First-principles data

Compound; Symmetry; System; Theory; Remark; Formation energy [eV per atom]; measured
BaSi2; P6/mmm, #191; -; rev-vdW-DF2; -; -0.4; BaSi2 (Pnma): formation enthalpy = -140 kJ/mol (powder, Knudsen effusion vapour pressures)
CSe2; P6_3/mmc, #194; -; HSE; doubtful: it includes the strain energy of another functional's geometry; 1.8; -
La2Ni4RhB4; Fmmm, #69; -; r²SCAN; -; -0.5; -
Cd3Hg4Se2Te5; R3m, #160; -; r²SCAN; -; -0.4; -
Pu4BiN3; Pm-3m; -; rVV10; -; -0.3; -
YbRh3B2; P6/mmm, #191; -; r²SCAN; doubtful: two programs disagree under PBEsol; -0.8; -
Ru3Cu2; R-3m, #166; -; r²SCAN; -; 0.2; -
YCd2Al2; I4/mmm, #139; -; r²SCAN; -; -0.2; -
LiS; Fm-3m, #225; -; BEEF-vdW; -; -0.6; -
CaMgF4; Cmcm, #63; -; r²SCAN; -; -4.0; -
Tl2PdSe2; Immm, #71; -; r²SCAN; -; -0.4; -
IrGe; P2_1/c, #14; -; r²SCAN; -; -0.2; IrGe (Pnma): formation enthalpy = -66.21 kJ/mol, or -0.3431 eV/atom (direct synthesis calorimetry)
Ca2Hf7O16; R-3, #148; -; SevenNet-0 (machine-learned potential); -; -3.5; -
YPd5Ge2; Immm, #71; -; PET-OMat-S (machine-learned potential); -; -0.7; -
In2Ga3Al3As8; P3m1, #156; P3m1 configuration, 40% heteroatomic pairs; PET-MAD-S 1.6+D3(BJ) (machine-learned potential); -; -0.5; -
PbSnHgSe3; P2_1/m, #11; -; optB86b-vdW; doubtful: it includes the strain energy of another functional's geometry; -0.3; -
SrZrSe3; Pnma, #62; -; r²SCAN; -; -1.9; -
BaScLiSSe2; Cmcm, #63; -; AM05; doubtful: it includes the strain energy of another functional's geometry; -1.9; -
CsSrBiBr6; P-31c, #163; -; TM; doubtful: it includes the strain energy of another functional's geometry; -1.7; -
Mn4GaZn; Cmmm, #65; -; SevenNet-l3i5 (machine-learned potential); -; 0.0; -
KInSe2; I-42d, #122; -; PET-OMAD-S (machine-learned potential); -; -0.8; -
TiPt2SSe5; P3m1, #156; -; rev-vdW-DF2; -; -0.6; -
Ag2ZrCl6; R-3, #148; -; r2SCAN+D3(BJ); -; -1.5; -
AgNi3Al4; P4/mmm, #123; -; GGA-PBEsol; -; -0.5; -